crystal, symmetry, system, method, result, measured
Ge2Si, P-3m1, -, r2SCANh, calculated Eg^dir 1.236 eV, -
delafossite YCuO2, R-3m, "[11-20] axis strained by +2%, remaining dimensions unchanged", HISS, calculated Eg^dir 4.599 eV, -
SrSb2SnO6, R3, uniaxial [0001] strain of +1.5%, GW (G0W0 from r2SCAN), calculated Eg^dir 4.752 eV, -
Al2Se5, I4/m, "+1% biaxial strain parallel to (001), zero out-of-plane strain", DFT-HSE06, calculated Eg^dir 2.546 eV, -
wurtzite boron nitride, -, -, DFT (LDA), calculated Eg^dir 8.154 eV, "BN (hexagonal (layered), P63/mmc): smallest direct gap = 6.42 eV (film, 300 K, photocurrent excitation spectroscopy)"
half-Heusler ScRhTe, -, under biaxial strain of +2.25% in the (001) plane, DFT-r2SCAN, calculated Eg^dir 0.571 eV, -
InGaN2, P-4m2, under biaxial strain of +1% in the (100) plane, DFT-PBEsol, calculated Eg^dir 0.200 eV, "In0.5Ga0.5N (alloy, wurtzite, P63mc): band gap = 1.75 eV (film, 295 K, optical absorption)"
SrCa2O3, P-3m1, at a pressure of 6 GPa, DSH, calculated Eg^dir 6.936 eV, -
ilmenite-type zinc metagermanate, R-3, under biaxial strain of -2.4% in the (0001) plane, DFT-r2SCAN, calculated Eg^dir 3.628 eV, -
ZnIn2S2Se2, P1, at 6 GPa, optB88-vdW+U, calculated Eg^dir 1.322 eV, -
zinc-blende ZnS, -, under biaxial strain of -0.8% in the (110) plane, DD-RSH-CAM, calculated Eg^dir 4.056 eV, "unstrained ZnS (β, F-43m): band gap = 3.54 eV (300 K)"
monoclinic gallium(III) selenide, -, under biaxial strain of -0.8% in the (001) plane, DFT (LDA), calculated Eg^dir 0.987 eV, "unstrained Ga2Se3 (β, Cc): band gap = 1.98 eV (300 K, electrical)"
Te2As2S, R-3m, at a pressure of 2 GPa, HSE06+D3(BJ), calculated Eg^dir 0.742 eV, -
Au2ZnSnS4, I-42m, on the lattice of Ag2ZnSnS4, DFT-HSE06, calculated Eg^dir 0.392 eV, -
ScInS2, R-3m, -, rSCAN, calculated Eg^dir 1.514 eV, -
MgZn2O3, Imm2, -, MGGAC, calculated Eg^dir 2.111 eV, "MgZn2O3 (alloy, P63mc): band gap = 3.99 eV (film, optical transmission)"
ZrTiO4, C2, +1.5% biaxial strain in the (001) plane, DFT-r2SCAN, calculated Eg^dir 3.570 eV, "unstrained ZrTiO4 (alloy, Pbcn): band gap = 3.65 eV (diffuse reflectance at room temperature)"
zinc oxide (ZnO), -, -, GW (G0W0 from PBE), calculated Eg^dir 2.022 eV, "band gap = 3.3 eV (adamantine, 300 K)"
YGaO2S, P4mm, in the YAlO2S lattice, DD-RSH-CAM, calculated Eg^dir 4.573 eV, -
PbMg4SeTe4, I4/mmm, -, HISS, calculated Eg^dir 1.676 eV; mh* (harmonic average over directions) 0.291 m₀, -
YSc2InN4, Pmmm, under biaxial strain of +2.25% in the (010) plane, vdW-DF-cx, calculated Eg^dir 0.612 eV, -
aluminum nitride (AlN), -, -, DFT-HSE06, calculated Eg^dir 5.614 eV, band gap = 6.02 eV
CuAu-ordered GaAlAs2, P-4m2, -2.25% biaxial strain in the (100) plane, optPBE-vdW, calculated Eg^dir 0.806 eV, -
cubic sodium antimonide, -, "+2.25% biaxial strain parallel to (001), zero out-of-plane strain", GLLB-SC, calculated Eg^dir 1.869 eV, "unstrained Na3Sb (α, P63/mmc): band gap = 1.1 eV"